Calculated properties

When rhombohedral HgPbF$_{6}$ [#148] (fixed HgSnF$_{6}$ cell) is calculated with AM05 (remark: without LO-TO splitting), the highest phonon wavenumber at q = 0 (without LO–TO splitting) is 505 1/cm.
When orthorhombic bismuth niobate [#60] is calculated with DFT-PBEsol (remark: without LO-TO splitting), the highest phonon wavenumber at q = 0 (without LO–TO splitting) is 748 1/cm. Experimentally, BiNbO4 (Pnna) has a highest zone-centre phonon of 894 cm⁻¹ (powder, Raman scattering at room temperature).